Computed values

hybrid DFT (HSE06) predicts that TaRhRu [P63/mmc] (remark: without LO-TO splitting) has a top optical phonon of 254 cm-1. hybrid DFT (HSE06) predicts that Tl<sub>2</sub>H<sub>2</sub>I<sub>3</sub>Br [Fmm2, #42] (ε<sub>biax</sub> = -0.5% in the (001) plane) (remark: without LO-TO splitting) has a top optical phonon of 1549 cm-1. rev-vdW-DF2 gives dry ice (CO<sub>2</sub>) (remark: without LO-TO splitting) a top optical phonon of 2298 cm-1. Measurements on CO2 (alpha-CO2 (cubic), Pa-3) find a highest zone-centre phonon of 2344 cm⁻¹ (film, 65 K, infrared transmission spectroscopy). hybrid DFT (HSE06) gives LaScPt<sub>2</sub>Zn [I-4m2, #119] (ε<sub>biax</sub> = -3% in the (001) plane) (remark: without LO-TO splitting) a top optical phonon of 261 cm-1. PET-OMAD-S (machine-learned potential) predicts that In<sub>3</sub>As<sub>2</sub>N [I-4m2, #119] (remark: without LO-TO splitting) has a top optical phonon of 382 cm-1. DFT (PBEsol) gives Lu<sub>2</sub>IrNi<sub>3</sub> [R-3m, #166] (fixed Sc<sub>2</sub>IrNi<sub>3</sub> cell) (remark: without LO-TO splitting) a top optical phonon of 341 cm-1. DFT (r2SCAN) gives NbMo<sub>5</sub> [Cmmm, #65] (remark: without LO-TO splitting) a top optical phonon of 272 cm-1. DFT (r2SCAN) gives MgY<sub>4</sub>Se<sub>7</sub> [Cm, #8] (remark: without LO-TO splitting) a top optical phonon of 244 cm-1. DFT (r2SCAN) predicts that SrCa<sub>2</sub>SSe<sub>2</sub> [Immm, #71] (ε<sub>biax</sub> = -2.4% in the (001) plane) (remark: without LO-TO splitting) has a top optical phonon of 257 cm-1. PET-MAD-S 1.6 (machine-learned potential) gives Zr6NiGa2 [P-62m] (at 2 GPa) (remark: without LO-TO splitting) a top optical phonon of 219 cm-1. HISS predicts that CaAu<sub>2</sub>Sn<sub>2</sub> [I4/mmm, #139] (remark: without LO-TO splitting) has a top optical phonon of 203 cm-1. hybrid DFT (HSE06) predicts that CoIrGe<sub>2</sub> [Pmn2<sub>1</sub>, #31] (+2% strain applied along the [010] axis) (remark: doubtful: it relaxed to a cell whose proportions differ from the given one's by over 8%; without LO-TO splitting) has a top optical phonon of 319 cm-1. DFT (r2SCAN) predicts that CsScMnCl6 [P312] (remark: without LO-TO splitting) has a top optical phonon of 319 cm-1. DFT (PBEsol) predicts that ordered Cd<sub>0.5</sub>Zn<sub>0.5</sub>GeAs<sub>2</sub> [I-4, #82] (remark: without LO-TO splitting) has a top optical phonon of 264 cm-1. HSE12s predicts that MgYIr<sub>2</sub>Ga<sub>2</sub> [P-3m1, #164] (remark: without LO-TO splitting) has a top optical phonon of 316 cm-1. PET-MAD-S 1.6 (machine-learned potential) gives In<sub>3</sub>Ga<sub>3</sub>AlAs<sub>7</sub> [R3m, #160] (remark: without LO-TO splitting) a top optical phonon of 368 cm-1. DFT (PBEsol) gives Y<sub>2</sub>O<sub>2</sub>Te [I4/mmm, #139] (5 GPa) (remark: without LO-TO splitting) a top optical phonon of 544 cm-1. DFT (r2SCAN) predicts that Zr3Pb [P63/mmc] (remark: without LO-TO splitting) has a top optical phonon of 195 cm-1. DFT (PBEsol) gives ordered In<sub>0.5</sub>GaAl<sub>0.5</sub>O<sub>3</sub> [R-3, #148] (5 GPa) (remark: without LO-TO splitting) a top optical phonon of 702 cm-1. DFT (r2SCAN) predicts that ordered Mg<sub>0.25</sub>Hg<sub>0.75</sub>Se<sub>0.25</sub>Te<sub>0.75</sub> [R3m, #160] (fixed MgCd<sub>3</sub>SeTe<sub>3</sub> cell) (remark: without LO-TO splitting) has a top optical phonon of 243 cm-1. r2SCAN+D3(BJ) predicts that As<sub>4</sub>Se<sub>5</sub> [P2<sub>1</sub>/m, #11] (6 GPa) (remark: without LO-TO splitting) has a top optical phonon of 269 cm-1. DFT (PBEsol) gives WVSiN [Pmm2, #25] (remark: without LO-TO splitting) a top optical phonon of 562 cm-1. DFT (r2SCAN) predicts that CaNiCu2 [R3m] (remark: without LO-TO splitting) has a top optical phonon of 268 cm-1. Stillinger-Weber (force field) predicts that CdZn2Se2Te [Cmc21] (remark: without LO-TO splitting) has a top optical phonon of 325 cm-1. PET-OMAD-S (machine-learned potential) gives TiTaVRh [F-43m] (remark: without LO-TO splitting) a top optical phonon of 242 cm-1. DFT (PBEsol) gives FrBaF3 [R3c] (remark: without LO-TO splitting) a top optical phonon of 379 cm-1. SevenNet-l3i5 (machine-learned potential) gives Au<sub>2</sub>In<sub>2</sub>SnSb [R3m, #160] (remark: without LO-TO splitting) a top optical phonon of 109 cm-1. r2SCAN+rVV10 gives 1T-SiTe<sub>2</sub> (under biaxial strain of +2.4% in the (0001) plane, other dimensions fixed) (remark: without LO-TO splitting) a top optical phonon of 328 cm-1. rVV10 gives Mg<sub>4</sub>Cl<sub>3</sub>FAt<sub>4</sub> [I-42m, #121] (remark: without LO-TO splitting) a top optical phonon of 313 cm-1. DFT (r2SCAN) predicts that PdAl<sub>2</sub> [Fm-3m, #225] (sheared by +4.5% between the [110] and [001] axes) (remark: without LO-TO splitting) has a top optical phonon of 283 cm-1. PBE0-1/3+SOC predicts that CsAuF<sub>6</sub> [R-3m, #166] (ε<sub>biax</sub> = +0.5% in the (0001) plane) (remark: without LO-TO splitting) has a top optical phonon of 656 cm-1. When unstrained CsAuF6 (R-3) is measured, the highest zone-centre phonon is 640 cm⁻¹ (powder, infrared absorption). hybrid DFT (HSE06) predicts that K2CaCdSb2 [P-4m2] (+2.4% uniaxial strain along [100]) (remark: without LO-TO splitting) has a top optical phonon of 207 cm-1.